{"formula": "RuRh2Al3", "sg": "P4/mmm", "xc": "DFT-r2SCAN", "volume [Å³/atom]": 13.2}
{"formula": "Ho3YN4", "sg": "Pm-3m", "xc": "DFT-r2SCAN", "volume [Å³/atom]": 14.4}
{"formula": "C20H14ClFeNO2", "sg": "P-1", "xc": "r²SCAN+rVV10", "volume [Å³/atom]": 9.8}
{"formula": "Cs2LiPuBr6", "sg": "P-3m1", "xc": "r²SCAN+U", "volume [Å³/atom]": 36.3}
{"formula": "CaYPtSi3", "sg": "Imm2", "xc": "DFT-r2SCAN", "volume [Å³/atom]": 19.7}
{"formula": "MgRhSn2", "sg": "Cmcm", "xc": "DFT-r2SCAN", "volume [Å³/atom]": 20.3}
{"formula": "Sc5GaAl2", "sg": "I4/mcm", "xc": "DFT-r2SCAN", "volume [Å³/atom]": 21.0}
{"formula": "Fr2Gd4Cu4S9", "sg": "C2/m", "xc": "DFT-r2SCAN", "volume [Å³/atom]": 23.6}
{"formula": "NaTlN", "sg": "C2/m", "xc": "DFT-r2SCAN", "volume [Å³/atom]": 21.0}
{"formula": "SrMgZn", "sg": "P4/nmm", "xc": "DFT-r2SCAN", "volume [Å³/atom]": 28.1}
{"formula": "HgGeI4", "sg": "C2/m", "xc": "r²SCAN+rVV10", "volume [Å³/atom]": 35.8}
{"formula": "Cs2LiNiI6", "sg": "P-3m1", "xc": "r²SCAN+U+rVV10", "volume [Å³/atom]": 37.1}
{"formula": "SrMg2", "sg": "Imma", "xc": "DFT-r2SCAN", "volume [Å³/atom]": 33.1, "experiment": "SrMg2 (P63/mmc): volume = 31.40 Å³/atom (diffraction)"}
{"formula": "C15H14FeO4", "sg": "Cc", "xc": "r²SCAN+rVV10", "volume [Å³/atom]": 8.9}
{"formula": "Al4Pu4O11", "sg": "Pm", "xc": "r²SCAN+U", "volume [Å³/atom]": 11.1}
{"formula": "Ir3Ge", "sg": "I4/mcm", "xc": "DFT-r2SCAN", "volume [Å³/atom]": 14.3}